Calculated properties

CdGa₂SiAs₄ (I-42m, #121) by PBEsol -> E_f -0.20 eV per atom
cubic double perovskite barium zinc tungstate by PBEsol -> E_f -2.54 eV per atom
Sr3MgIn2 (P4/mmm) by r2SCAN -> E_f -0.38 eV per atom
MoPd (Pmma, #51) by HSE06 -> E_f 0.00 eV per atom
NaH₃N₃C₃O₃Cl (R3m, #160) by PBEsol -> E_f -0.90 eV per atom
PNO (I212121) by RPA@r²SCAN -> E_f -1.15 eV per atom; vs experiment: PNO (alloy, I-42d): formation enthalpy = -371.7 kJ/mol (298 K, high-temperature solution calorimetry in sodium molybdate melt)
B3AlP3As (Pmm2) by r²SCAN+D3(BJ)-ATM -> E_f -0.29 eV per atom
HfZrSbN (P-6m2) by r2SCAN -> E_f -1.17 eV per atom
Zn₃As₂O₈ (P-1, #2) by r²SCAN+rVV10 (remark: doubtful: it includes the strain energy of another functional's geometry) -> E_f -1.56 eV per atom
W2MoAl (Ama2) by r²SCAN+SOC -> E_f -0.13 eV per atom
half-Heusler LiCdP (F-43m) by LDA -> E_f -0.50 eV per atom
BeAg₂SnTe₄ (I-42m, #121) by PET-OMAD-S (machine-learned potential) -> E_f -0.11 eV per atom
Si₃P₄ (Fd-3m, #227) by HSE06 -> E_f 0.00 eV per atom
Cu4Zn2Al (I4/mmm) by vdW-DF-cx -> E_f 0.06 eV per atom
MgZn₂Hg₂Te₅ (Imm2, #44) by HSE06 -> E_f -0.56 eV per atom
Rb₂Li₂SeTe (P4mm, #99) by PBEsol -> E_f -1.11 eV per atom
CsPdCl₃ (C2/m, #12) by rSCAN (remark: doubtful: it includes the strain energy of another functional's geometry) -> E_f -1.30 eV per atom
strontium carbonate (P2₁/m, #11) by LDA -> E_f -2.64 eV per atom; vs experiment: SrCO3 (Pnma): formation enthalpy = -1220.1 kJ/mol (298 K)
Be₃CdZn₃S₇ (R3m, #160) by r²SCAN+D3(BJ)-ATM -> E_f -1.03 eV per atom
Ba₂MgO₃ (P-3m1, #164) by PBEsol+D3(BJ) -> E_f -2.66 eV per atom
Ag₂GeSe₂Te (Cmc2₁, #36) by r²SCAN+SOC (remark: doubtful: it includes the strain energy of another functional's geometry) -> E_f -0.18 eV per atom
Li2PdSb (F-43m) by WC -> E_f -0.67 eV per atom
Mg₄Ag₃In (P4/mmm, #123) by r²SCAN+D3(BJ) -> E_f -0.19 eV per atom
Ge₂NiF₆ (P-3, #147) by MS1 (remark: doubtful: it includes the strain energy of another functional's geometry) -> E_f -1.92 eV per atom